Computed values

[r2SCAN+SOC] rhombohedral Ga2Al5As4Bi3 (R3m): formation energy = -0.25 eV atom⁻¹
[hybrid DFT (HSE06)] orthorhombic Cr2NiSn3 (Cmmm) (remark: doubtful; without LO-TO splitting): highest-frequency Γ mode without LO–TO splitting = 288 cm-1
[PET-MAD-S 1.6 (machine-learned potential)] AuIn2 (Fm-3m), -0.75% uniaxial strain along [111]: cell volume per atom = 23.6 A^3/atom; vs experiment: unstrained AuIn2 (Fm-3m): volume = 22.91 Å³/atom (diffraction)
[CHGNet 0.3.0 (machine-learned potential)] cubic Ba2IrPtO6 (Fm-3m): cell volume per atom = 14.7 A^3/atom
[DFT (r2SCAN)] Sc2PtCu2 (I4/mmm): crystallographic density Dx = 8.549 g/cm³, average nearest-neighbour interatomic distance = 2.681 angstrom
[BEEF-vdW] tetragonal YTaN2O (P4mm): minimum optical phonon frequency ω_min at the Γ point (imaginary modes negative) = 86.65 cm-1
[DFT (PBEsol)] Ca2SrCuO4 (Cmmm): formation energy = -2.07 eV atom⁻¹
[TASK] orthorhombic In3As2Sb (Immm): electronic density of states near the Fermi level (within about 0.2 eV) = 0.476 states/eV per atom
[TM] orthorhombic Ga2S2Te (Immm): formation energy = -0.40 eV atom⁻¹
[DFT (r2SCAN)] tetragonal FeCu4S5 (I-4): formation energy = -0.38 eV atom⁻¹
[hybrid DFT (HSE06)] C15 TaCo2 (Fd-3m) (remark: doubtful): formation energy = -0.06 eV atom⁻¹
[DFT (r2SCAN)] Zr2AlC MAX phase (P63/mmc): formation energy = -0.78 eV atom⁻¹
[HSE12s] orthorhombic Rh5Cu2 (Immm), +1.2% strain applied along the [001] axis: electronic density of states near the Fermi level (within about 0.2 eV) = 0.719 states/eV per atom, strain-induced change in total energy = 1.403 meV per atom, σ (uniaxial, tension positive) = 2.842 GPa
[WC] cubic V4N (Pm-3m), in the Mn4N lattice: electronic density of states near the Fermi level (within about 0.2 eV) = 1.040 states/eV per atom
[hybrid DFT (HSE06)] monoclinic HfGeN2O (Cc), biaxially strained by -1% in the (001) plane: computed Eg^dir = 4.860 eV, strain-induced change in total energy = 2.077 meV per atom, ⟨σ∥⟩ (tension positive) = -1.856 GPa
[sX-LDA] triclinic BaSc2Te4O12 (P-1), -3.6% strain applied along the [100] axis: energy at which optical absorption first reaches 10 per micrometre = 4.863 eV, 589 nm reflectivity = 10.72 %, real refractive index (589 nm) = 1.974, k (589 nm) = 0.000, real refractive index (193 nm) = 2.334, k (193 nm) = 0.891
[DFT (PBEsol)] monoclinic LuC2 (C2/c), in the GdC2 lattice: electronic density of states near the Fermi level (within about 0.2 eV) = 0.274 states/eV per atom
[DFT (r2SCAN)] rhombohedral Sc4Pd3In (R-3m): lattice parameter along the a axis = 4.754 angstrom, cell length c = 23.27 angstrom, crystallographic density Dx = 6.714 g/cm³, average nearest-neighbour interatomic distance = 2.821 angstrom
[DFT (r2SCAN)] orthorhombic Zn3SeTe2 (C222): electron band mass = 0.09 m_0
[DFT (LDA)] orthorhombic MgPd2 (Pnma) (remark: doubtful: it includes the strain energy of another functional's geometry): formation energy = -0.58 eV atom⁻¹
[MACE-MPA-0 (machine-learned potential)] IrSbTe (Pmn21): formation energy = -0.43 eV atom⁻¹
[SOGGA] O (P42/mnm): net magnetic moment μ = 1.00 μB/atom
[evGW0@r2SCAN] monoclinic CH3F (P21/c), 4 GPa (remark: doubtful: the cells may differ in a second way, such as a distortion that only some of them made, so their differences needn't come from the stated change): computed Eg^dir = 11.87 eV
[DFT (PBEsol)] trigonal Hg2CdSeTe2 (P3m1): bulk modulus K = 45 GPa